Simulation summary

RhPtCuAl3 (Pmm2); r²SCAN; volume 16.5 Å³/atom
AgLiAl2Te4 (I-4, tetragonal); SG4; volume 29.5 Å³/atom
SrRuS3 (Pnma, orthorhombic); r²SCAN (remark: doubtful); volume 20.3 Å³/atom
Pd2ScTe3 (P-3m1); MACE-MPA-0 (machine-learned potential); volume 24.9 Å³/atom
RbNa2Bi (Pmmn, orthorhombic); vdW-DF-cx (remark: doubtful: it relaxed to a cell whose proportions differ from the given one's by over 8%); volume 37.6 Å³/atom
Sc3C2Ge (P6_3/mmc, hexagonal); MACE-MPA-0 (machine-learned potential); volume 15.4 Å³/atom
SiO2 (P2_12_12_1, orthorhombic), -1% biaxial strain parallel to (001); non-SCC DFTB (tight binding); volume 13.3 Å³/atom [lab value: unstrained SiO2 (P212121): volume = 15.57 Å³/atom (diffraction)]
HfTi2S6 (C2/m, monoclinic); MACE-MPA-0+D3(BJ) (machine-learned potential); volume 19.8 Å³/atom
Ni3AuZn (C2/c); HSE06; volume 12.4 Å³/atom
D1a WNi4, -1.5% biaxial strain parallel to (110); r²SCAN; volume 11.2 Å³/atom [lab value: unstrained WNi4 (I4/m): volume = 11.67 Å³/atom (diffraction)]
Hf4CuAl (P4/mmm, tetragonal); r²SCAN; volume 19.3 Å³/atom
TiTaNbN3 (P3m1, trigonal); r²SCAN; volume 10.3 Å³/atom
Y2ScGaN4 (Fmmm, orthorhombic); r²SCAN; volume 12.7 Å³/atom
LaAu2Li2 (I4/mmm, tetragonal); GAM; volume 23.2 Å³/atom
As2Sb2Se3Te3 (P2/m, monoclinic); r2SCAN+D3(BJ); volume 28.3 Å³/atom
Ru4PdGa5 (P4/mmm, tetragonal); PET-MAD-S 1.6 (machine-learned potential); volume 13.6 Å³/atom